| Compound | Space group | Method | Volume [Å³/atom] | expt. |
|---|---|---|---|---|
| Sn2Si3Ge | P2_1 | MACE-MPA-0 (machine-learned potential) | 22.9 | - |
| BaPd2Au4 | I4/mmm | PET-MAD-S 1.6 (machine-learned potential) | 20.0 | - |
| SrAl2S4 | Cccm | PBEsol | 22.9 | - |
| LaZnNiGe2 | I-4m2 | PBEsol | 17.7 | - |
| Sc2O | P-3m1 | PBEsol | 15.2 | - |
| Cs2SrSnGeSe4 | Cm | PBEsol | 32.5 | - |
| MoReS2Te2 | Imm2 | PBEsol | 21.2 | - |
| Cu3VSe3S | R3m | MACE-MPA-0+D3(BJ) (machine-learned potential) | 20.2 | - |
| monoclinic GeO2 | P2_1/c | HSE06 | 9.1 | GeO2 (P42/mnm): volume = 9.21 Å³/atom (diffraction) |
| CoSi | R-3m | PBEsol | 10.4 | - |
| LiLa2SbO6 | P2_1/c | MACE-MPA-0 (machine-learned potential) | 13.2 | volume = 12.81 Å³/atom (diffraction) |
| wurtzite ZnO | P63mc | r2SCAN+SOC | 11.8 | volume = 11.80 Å³/atom (diffraction) |
| SrCaSi | P4/nmm | SevenNet-l3i5 (machine-learned potential) | 31.5 | SrCaSi (Pnma): volume = 30.63 Å³/atom (diffraction) |
| LaHO2 | P2_1/m | mBEEF | 13.4 | - |
| BeO | P4_2/mnm | HSE06 | 7.1 | volume = 6.97 Å³/atom (diffraction) |
| Ba5SeS3Te | Imm2 | HSE06 | 35.7 | - |
| Y4CuIn | P2_1/m | r²SCAN | 27.0 | - |
| cubic Cs2NaAlF6 | - | r²SCAN | 15.9 | Cs2NaAlF6 (R-3m): volume = 16.42 Å³/atom (diffraction) |
| In2Ga3PAs4 | Imm2 | PET-OMat-S+D3(BJ) (machine-learned potential) | 24.5 | - |
| CaLa3Rh4Sn8 | Cm | r²SCAN | 23.5 | - |
| Ti4Ag4Cu4Al3Ga | P-43m | PBEsol | 14.7 | - |
| Hf3Ti2W | Cmmm | r²SCAN | 19.5 | - |
| ordered Sc0.25Al0.75N | P-43m | r2SCAN0 | 11.2 | - |
| BaMnAl3 | Pm-3m | r2SCAN-L | 21.5 | - |